Computed values

crystal  space group  system  method  V/N [Å³ per atom]  experiment
Ni2GeSi  P21/m  ε_biax = +2.4% in the (001) plane  GGA-PBEsol  12.7  -
NbTiN2  C2/m  +0.75% [010] uniaxial strain  AM05  10.0  -
AlGa3O6  Cm  ε_biax = +0.5% in the (100) plane  GGA-PBE  10.6  -
AlGaInAs3  P3m1  -  rSCAN  24.6  -
AlTi4Si3  Pm  ε_biax = -0.8% in the (010) plane  GGA-PBEsol  14.9  -
Zr4C3N  R-3m  -1.6% biaxial strain in the (10-10) plane  GGA-PBE  12.6  -
fluorite TiO2  -  -  GFN1-xTB (tight binding)  9.0  TiO2 (P42/mnm): volume 10.41 Å³/atom (diffraction)
BiGaNi2  Pmn21  +0.75% [001] uniaxial strain  GGA-PBE  16.4  -